Simulation summary

Task: estimate the WC result for TaTiMo2 (C2/m) (using the TaWMo2 cell parameters).
Answer: calculated Eg 0.00 eV

Q: What does LDA (VWN) give for TiP-type ZrAs (P63/mmc) (at 2.5 GPa)?
A: The calculated Eg is 0.00 eV.
In experiments on ZrAs (P63/mmc) at ambient pressure, the band gap is 0 eV (metallic, no gap).

Task: estimate the HSE12s result for ZnIn4Sb4S (R3m).
Answer: calculated Eg 0.32 eV

Q: What does HSE give for YAgS2 (P2/m)?
A: The calculated Eg is 2.99 eV.

Q: What does GGA-PBEsol give for Ca2TiPbO6 (Fm-3m)?
A: The calculated Eg is 2.23 eV.

Task: estimate the evGW0@PBEsol result for zinc-blende ZnSe (uniaxial strain ∥ [001]: -3%).
Answer: calculated Eg 2.45 eV
Experiment gives unstrained ZnSe (F-43m) a band gap of 2.8 eV (0 K).

Q: What does BEEF-vdW give for ZrNiAgAl (P-3m1)?
A: The calculated Eg is 0.00 eV.

Q: What does LDA give for ZrVLi (P4/nmm) (pressure: 2.5 GPa)?
A: The calculated Eg is 0.00 eV.

Q: What does HSE give for calcite-type magnesium carbonate (pressure: 5 GPa)?
A: The calculated Eg is 7.13 eV.

Task: estimate the HISS result for SnSi2O6 (Ima2).
Answer: calculated Eg 6.53 eV

Task: estimate the TPSSh result for GaAlBi2 (I-42d).
Answer: calculated Eg 0.00 eV

Task: estimate the rev-vdW-DF2 result for 2H-tin(IV) sulfide (P-3m1) (shear strain of +0.75% between the [1-100] and [0001] directions).
Answer: calculated Eg 1.15 eV
When SnS2 (P-3m1) is measured, the band gap is 2.2 eV (n-type).

Q: What does rVV10 give for SbO2At (Cmcm) (+2% biaxial strain in the (001) plane, other dimensions held)?
A: The calculated Eg is 0.00 eV.

Task: estimate the LDA result for Mo4Si3Ge (C2/m).
Answer: calculated Eg 0.00 eV

Task: estimate the optPBE-vdW result for Mg3Al2Se6 (R3).
Answer: calculated Eg 2.03 eV

Task: estimate the OFR2 result for LiScS2 (P-3m1).
Answer: calculated Eg 1.48 eV